Computed values

Within DFT (PBEsol), the rhombohedral silver antimony telluride(11-20) surface [No. 166] (t_film = 8.6 Å) is found to have a theoretical band gap Eg of 0.0 eV. Experiment gives bulk AgSbTe2 (Fm-3m) a band gap of 0.01 eV (very narrow gap, indirect).
the orthorhombic ordered Sn0.5Ge0.5(010) surface [No. 44] (H-terminated 21.5 Å slab) was studied in r2SCAN meta-GGA, where its theoretical band gap Eg equals 0.0 eV.
The (100) surface of RuB2 [Pmmn] (11.4 Å film) was studied in DFT (PBE), where its theoretical band gap Eg equals 0.0 eV. In experiments on bulk RuB2 (orthorhombic layered, puckered boron honeycomb, Pmmn), the band gap is 0 eV (metallic, no gap).
Within DFT (PBEsol), a sheet of 1T-PtSe2 [P-3m1] (2 layers) is found to have a theoretical band gap Eg of 0.2 eV. As measured, PtSe2 (1T monolayer, P-3m1) has a band gap of 2.0 eV (monolayer, film, 77 K, scanning tunnelling spectroscopy).